Calculated properties

According to GGA-PBE, Ge1 O5 W1 (#107) (at a pressure of 8 GPa) has a unit-cell parameter a of 5.064 Å, a c-axis lattice parameter of 8.521 Å, a crystal density of 5.114 g/cm3, a mean nearest-neighbour (NN) spacing of 1.789 Å, a shortest bond length from O to its first coordination sphere of 1.776 Å and a longest O–neighbour distance in the first coordination sphere of 1.852 Å.
According to GGA-PBE, Bi1 Fe1 O2 S1 (#99) ([110] axis strained uniaxially by +1.5%) has a unit-cell parameter a of 3.840 Å, a c-axis lattice parameter of 5.637 Å, a crystal density of 6.570 g/cm3, a mean nearest-neighbour (NN) spacing of 2.136 Å, a shortest bond length from Bi to its first coordination sphere of 2.373 Å and a longest Bi–neighbour distance in the first coordination sphere of 2.373 Å.
According to GGA-PBE, Mn1 S5 Zn4 (#156) ((11-20) plane strained biaxially by -1.6%) has a unit-cell parameter a of 3.839 Å, a c-axis lattice parameter of 31.27 Å, a crystal density of 3.909 g/cm3, a mean nearest-neighbour (NN) spacing of 2.347 Å, a shortest bond length from Mn to its first coordination sphere of 2.386 Å and a longest Mn–neighbour distance in the first coordination sphere of 2.393 Å.
At the GGA-PBE level, K1 La1 Si4 (#47) ((100) plane strained biaxially by +3%) shows a unit-cell parameter a of 3.925 Å, a unit-cell edge length b of 4.818 Å, a c-axis lattice parameter of 7.629 Å, a crystal density of 3.342 g/cm3, a mean nearest-neighbour (NN) spacing of 2.683 Å and a shortest bond length from La to its first coordination sphere of 3.321 Å.
At the GGA-PBE level, ζ′-Ag2Ga shows a unit-cell parameter a of 7.824 Å, a c-axis lattice parameter of 2.946 Å, a crystal density of 9.105 g/cm3 and a mean nearest-neighbour (NN) spacing of 2.767 Å.
At the GGA-PBE level, ordered CdS0.5Se0.5 (#12) ((100) plane strained biaxially by +0.75%) shows a unit-cell parameter a of 13.13 Å, a unit-cell edge length b of 3.996 Å, a c-axis lattice parameter of 6.982 Å, a crystal density of 6.201 g/cm3, a mean nearest-neighbour (NN) spacing of 2.683 Å and a shortest bond length from Cd to its first coordination sphere of 2.677 Å.
According to GGA-PBEsol, GeSiO4 (Cmmm) (+2% biaxial strain in the (100) plane) has a unit-cell parameter a of 6.020 Å, a unit-cell edge length b of 6.252 Å, a c-axis lattice parameter of 2.841 Å, a crystal density of 5.116 g/cm3, a mean nearest-neighbour (NN) spacing of 1.818 Å and a shortest bond length from Si to its first coordination sphere of 1.792 Å.
At the rev-vdW-DF2 level, WMo3Se8 (Pmm2) (-2.4% biaxial strain in the (010) plane) shows a unit-cell parameter a of 3.223 Å, a unit-cell edge length b of 13.23 Å, a c-axis lattice parameter of 5.583 Å, a crystal density of 7.699 g/cm3, a mean nearest-neighbour (NN) spacing of 2.524 Å and a shortest bond length from Mo to its first coordination sphere of 2.522 Å.
Experiment gives Ag1 Ba2 Si3 (Fddd) a = 8.613, b = 14.927, c = 19.639 Å (diffraction, on the paper's own axes). According to GGA-PBE, Ag1 Ba2 Si3 (#70) ([001] axis strained uniaxially by -2.4%) has a unit-cell parameter a of 8.681 Å, a unit-cell edge length b of 15.05 Å, a c-axis lattice parameter of 19.37 Å, a crystal density of 4.901 g/cm3, a mean nearest-neighbour (NN) spacing of 2.770 Å and a shortest bond length from Ba to its first coordination sphere of 3.356 Å.
At the r²SCAN level, V2MoRu (Fm-3m) shows a unit-cell parameter a of 6.046 Å, a crystal density of 8.985 g/cm3, a mean nearest-neighbour (NN) spacing of 2.618 Å, a shortest bond length from Ru to its first coordination sphere of 2.618 Å and a longest Ru–neighbour distance in the first coordination sphere of 2.618 Å.
At the PBE+U level, LiCdVO4 (P4322) shows a unit-cell parameter a of 6.221 Å and a c-axis lattice parameter of 8.656 Å.
According to GGA-PBEsol, Ge1 O4 Ti1 (#14) ([100] axis strained uniaxially by -4.5%) has a unit-cell parameter a of 5.142 Å, a unit-cell edge length b of 4.614 Å, a c-axis lattice parameter of 5.293 Å, a crystal density of 5.243 g/cm3, a mean nearest-neighbour (NN) spacing of 1.888 Å and a shortest bond length from O to its first coordination sphere of 1.862 Å.
Experimentally, ZnSiO3 (amorphous) has a density of 3.86 g/cm³ (glass). At the GGA-PBEsol level, ZnSiO3 (R32) shows a unit-cell parameter a of 4.916 Å, a c-axis lattice parameter of 12.77 Å, a crystal density of 5.271 g/cm3 and a mean nearest-neighbour (NN) spacing of 1.838 Å.
Measurements on H1 O2 Sc1 (orthorhombic, Cmcm) find a density of 3020 kg/m³. According to r2SCAN+D3(BJ), H1 O2 Sc1 (#166) has a unit-cell parameter a of 3.211 Å, a c-axis lattice parameter of 13.44 Å, a crystal density of 3.238 g/cm3, a mean nearest-neighbour (NN) spacing of 1.434 Å and a minimum distance from Sc to any other atom of 2.123 Å.
At the r²SCAN level, ordered Ta0.2Nb0.8N (#187) shows a unit-cell parameter a of 2.950 Å, a c-axis lattice parameter of 14.40 Å, a crystal density of 9.526 g/cm3, a mean nearest-neighbour (NN) spacing of 2.228 Å, a shortest bond length from Ta to its first coordination sphere of 2.225 Å and a longest Ta–neighbour distance in the first coordination sphere of 2.225 Å.
According to GGA-PBE, Co1 Fe1 Li2 P2 (#115) ((001) plane strained biaxially by +0.5%) has a unit-cell parameter a of 3.692 Å, a c-axis lattice parameter of 5.819 Å, a crystal density of 3.991 g/cm3, a mean nearest-neighbour (NN) spacing of 2.342 Å, a shortest bond length from Li to its first coordination sphere of 2.594 Å and a longest Li–neighbour distance in the first coordination sphere of 2.723 Å.
According to r²SCAN, Ge4 Pb2 Si1 Sn1 (#38) ((010) plane strained biaxially by -0.75%) has a unit-cell parameter a of 4.254 Å, a unit-cell edge length b of 8.607 Å, a c-axis lattice parameter of 12.18 Å, a crystal density of 6.344 g/cm3, a mean nearest-neighbour (NN) spacing of 2.551 Å and a shortest bond length from Sn to its first coordination sphere of 2.602 Å.
According to GGA-PBE, Fe1 Ga2 Lu12 Ni2 (#139) has a unit-cell parameter a of 9.275 Å and a c-axis lattice parameter of 9.361 Å.
At the GGA-PBEsol level, O6 Pb2 Sc1 Ta1 (#38) ((010) plane strained biaxially by +1.2%) shows a unit-cell parameter a of 8.183 Å, a unit-cell edge length b of 5.717 Å, a c-axis lattice parameter of 5.909 Å, a crystal density of 8.847 g/cm3, a mean nearest-neighbour (NN) spacing of 2.042 Å and a shortest bond length from Sc to its first coordination sphere of 2.002 Å.
At the GGA-PBEsol level, As1 Cs1 Fe2 Si1 (#107) shows a unit-cell parameter a of 3.668 Å, a c-axis lattice parameter of 15.45 Å, a crystal density of 5.553 g/cm3, a mean nearest-neighbour (NN) spacing of 2.543 Å, a shortest bond length from Cs to its first coordination sphere of 3.557 Å and a longest Cs–neighbour distance in the first coordination sphere of 3.668 Å.
At the r²SCAN level, GaAl5As6 (Pmm2) shows a unit-cell parameter a of 4.015 Å, a unit-cell edge length b of 12.05 Å, a c-axis lattice parameter of 5.671 Å, a crystal density of 3.960 g/cm3 and a mean nearest-neighbour (NN) spacing of 2.457 Å.
According to PBE+D3(BJ), NiO2 (R-3m) has a unit-cell parameter a of 2.811 Å, a crystal density of 4.580 g/cm3, a mean nearest-neighbour (NN) spacing of 1.877 Å and a minimum distance from Ni to any other atom of 1.877 Å.
According to PBE+U, Cr1 Na1 O3 Sr1 (#64) has a unit-cell parameter a of 5.355 Å, a unit-cell edge length b of 11.32 Å and a c-axis lattice parameter of 12.48 Å.
At the r²SCAN level, ordered Hf0.5Ti0.5Si (#11) shows a unit-cell parameter a of 5.119 Å, a unit-cell edge length b of 3.698 Å, a c-axis lattice parameter of 6.719 Å, a crystal density of 7.378 g/cm3, a mean nearest-neighbour (NN) spacing of 2.524 Å and a lattice angle β of the conventional cell of 90.93 degrees.
At the GGA-PBE level, Ba1 O6 Pb1 Ti2 (#25) shows a unit-cell parameter a of 3.897 Å, a unit-cell edge length b of 7.784 Å, a c-axis lattice parameter of 4.608 Å, a crystal density of 6.370 g/cm3, a mean nearest-neighbour (NN) spacing of 2.021 Å and a shortest bond length from Ti to its first coordination sphere of 1.757 Å.
At the GGA-PBE level, Mg1 O3 Zn2 (#156) shows a unit-cell parameter a of 3.295 Å, a c-axis lattice parameter of 15.73 Å, a crystal density of 4.560 g/cm3 and a mean nearest-neighbour (NN) spacing of 1.997 Å.
According to LDA, Ca1 Hf2 O6 Sr1 (#123) has a unit-cell parameter a of 5.725 Å, a c-axis lattice parameter of 4.047 Å, a crystal density of 7.269 g/cm3, a mean nearest-neighbour (NN) spacing of 2.191 Å, a shortest bond length from Ca to its first coordination sphere of 2.854 Å and a longest Ca–neighbour distance in the first coordination sphere of 2.862 Å.
According to PBE+U, GdNd2Co3Al (Cmcm) has a unit-cell parameter a of 4.162 Å, a unit-cell edge length b of 10.37 Å and a c-axis lattice parameter of 13.15 Å.
According to GGA-PBEsol, C2 Hf1 N3 Ta4 (#160) (at a pressure of 8 GPa) has a unit-cell parameter a of 3.106 Å, a crystal density of 15.10 g/cm3, a mean nearest-neighbour (NN) spacing of 2.180 Å and a Ta-site bond length averaged over the 6 nearest neighbours of 2.192 Å.
According to rev-vdW-DF2, Mo1 Re1 Te4 (#187) (at a pressure of 8 GPa) has a unit-cell parameter a of 3.421 Å, a c-axis lattice parameter of 13.13 Å, a crystal density of 9.892 g/cm3, a mean nearest-neighbour (NN) spacing of 2.697 Å, a shortest bond length from Mo to its first coordination sphere of 2.700 Å and a longest Mo–neighbour distance in the first coordination sphere of 2.700 Å.
At the GGA-PBEsol level, Co1 Mn2 Ni1 P2 (#160) (at a pressure of 6 GPa) shows a unit-cell parameter a of 3.725 Å, a c-axis lattice parameter of 18.34 Å, a crystal density of 6.545 g/cm3, a mean nearest-neighbour (NN) spacing of 2.272 Å and a P-site bond length averaged over the 4 nearest neighbours of 2.285 Å.
At the rev-vdW-DF2 level, Ge4 S2 Se1 Te1 (#6) ([100] axis strained uniaxially by +1%) shows a unit-cell parameter a of 4.497 Å, a unit-cell edge length b of 3.853 Å, a c-axis lattice parameter of 10.97 Å, a crystal density of 4.902 g/cm3, a mean nearest-neighbour (NN) spacing of 2.504 Å and a shortest bond length from Se to its first coordination sphere of 2.599 Å.